DFT results

We ran rev-vdW-DF2 on SrAs₂O₆ in #162 and found that its ΔEf is -1.89 eV/atom. We ran r²SCAN+rVV10 on In2HfI6 in P21/c and found that its volume is 38.9 Å³/atom. We ran PET-MAD corrected by r²SCAN, by classical dynamics on CsNa₂BO₃ in #59 (remark: an upper limit) and found that its log10 of the Na tracer diffusion coefficient (or its upper bound) at 600 K with 2% Na vacancies, from MD with a DFT-corrected potential is -7.43 cm²/s and its log σ_ion (or upper bound) for Na at T = 600 K and 2% Na-site vacancy concentration is -2.67 log₁₀ of S/cm. When W₂MoC₃ in #189 is calculated with DFT-r2SCAN, the volume is 10.4 Å³/atom. We ran RPBE on NdNi₂GeSi(001) in #107 and found that its energy of hydrogen adsorption with the revised Perdew–Burke–Ernzerhof (RPBE) functional is -0.05 eV, its energy of nitrogen adsorption with the revised Perdew–Burke–Ernzerhof (RPBE) functional is -0.81 eV and its hydrogen adsorption energy minus nitrogen adsorption energy calculated with the RPBE functional is 0.76 eV. We ran DFT-HSE06 on Y2W3O12 in R32 and found that its calculated direct gap Eg^dir is 6.22 eV. When AsClF₄ in #44 is calculated with r²SCAN+rVV10, the electron DOS mass is 1.07 m0, the effective electron mass mn* in the direction of lowest mass is 0.79 m0, the electron effective mass in the heaviest direction is 1.46 m0, the energy of the next band above the CBM at the same k-point, relative to the CBM is 4.17 eV, the density of states effective mass of holes mdh is 27.36 m0 and the effective hole mass mh* along the direction of smallest mass is 17.61 m0. When In₃SnI₅ in #164 is calculated with TASK, the calculated energy difference ΔEg between the smallest direct and fundamental band gaps in TASK is 0.00 eV. When MgZrCu₂Sn₂(001) in #115 is calculated with PET-MAD, on structures that it relaxed and DFT didn't (remark: on the first side of (001), nearest to Cu and Zr), the dissociation barrier of adsorbed H₂ (MLIP, on MLIP-relaxed structures) is 0.18 eV and the MLIP transition-state energy for H₂ dissociation on MLIP-relaxed structures is -0.17 eV. When Ga₁₄In₂₂N₃₆:Ca (thickness 800 nm, background doping 4e17 cm⁻³) is calculated with HSE06 multiphonon and radiative capture in SRH statistics, the log₁₀ of the SRH-limited carrier lifetime is -9.42 s. When CaYPd₂ in #146 is calculated with DFT-r2SCAN, the mass per unit volume is 6.06 g cm⁻³, the cohesive energy (E_coh) is 4.35 eV/atom and the density of states at the Fermi level is 0.37 per eV per atom. We ran DFT-r2SCAN on LuCo₂Si₂ in #139 and found that its mass per unit volume is 8.34 g cm⁻³, its energy above the convex hull of competing phases is -90 meV atom⁻¹, its cohesive energy (E_coh) is 5.37 eV/atom and its density of states at the Fermi level is 0.39 per eV per atom. When Cu₃GeS₃Br in #6 (element: Cu, temperature: 600, vacancies: 0) is calculated with PET-MAD, by classical dynamics (remark: an upper limit), the log10 of the Cu tracer diffusivity (or its upper bound) at 600 K in the defect-free crystal from universal MLIP molecular dynamics is -8.26 cm²/s. We ran DFT-r2SCAN on Ga₉Al₇O₂₄ in #1 and found that its ε∞ (r2SCAN) is 3.49. When LiAcTe₂ in #156 is calculated with r²SCAN+rVV10, the volume is 37.0 Å³/atom. We ran PBEsol on Al2O3: α-Al2O3 with 1 Hf added, and 1 Al and 2 O removed, in charge state +1, structure dc0a61 and found that its ΔE vs. initial structure is 0.18 eV. When Sr3Sn4Se7 in C2 is calculated with DFT-r2SCAN, the magnetic moment per atom is 0.00 μB/atom. When PON in #17 is calculated with DFT-r2SCAN, the ΔEf is -1.27 eV/atom. Experiment gives PON (alloy, I-42d) a formation enthalpy of -371.7 kJ/mol, or -1.284 eV/atom (298 K, high-temperature solution calorimetry in sodium molybdate melt). When Cu: the Cu(111) surface with 2 Cu and 1 Si added, structure 9b965e is calculated with PBEsol, the ΔE vs. initial structure is -0.51 eV. When Er2NiSn6 in Amm2 is calculated with DFT-r2SCAN (remark: 4f levels left out), the calculated VBM–CBM gap is 0.00 eV. When CoAl3O6 in R-3 is calculated with DFT-r2SCAN, the mass per unit volume is 4.60 g cm⁻³, the energy above the convex hull of competing phases is 25 meV atom⁻¹ and the cohesive energy (E_coh) is 6.04 eV/atom. When a surface of HO–Si–NH–Si(O)–OCH₃ dimers subjected to a strain of −2% is calculated with DFT-PBE, the ΔE(strain + steric) is 0.57 eV per dimer and the IP is 3.52 eV. When the (001) surface of CsMgP in P4/nmm is calculated with r²SCAN+rVV10, the ionization potential (IP) is 1.46 eV. We ran DFT-PBE on the WC/HfO₂/SiO₂ interface model with HfO₂ and SiO₂ thicknesses of 2.3 and 0.5 nm, 1 Y in its cap plane and 3 C in its oxygen plane and found that its work per unit area to separate the interface into two free surfaces is 7.06 J m⁻².